GaAlN2 [P3m1], (0001) biaxial strain, ε∥ = +3%, ε⊥ = 0
functional: DFT-PBEsol
calculated energy gap: 2.38 eV

Cu2O [Pn-3m]
functional: PBE0
calculated energy gap: 2.88 eV
measured: band gap 2.17 eV (0 K)

monoclinic lithium metaborate, (001) biaxial strain, ε∥ = -1.5%, ε⊥ = 0
functional: DFT (r2SCAN)
calculated energy gap: 6.40 eV
measured: unstrained LiBO2 (P21/c): optical gap 7.56 eV (vacuum-UV transmission cutoff)

Ba3ZrTi2O9 [P4mm], +1% [001] uniaxial strain
functional: AM05
calculated energy gap: 1.79 eV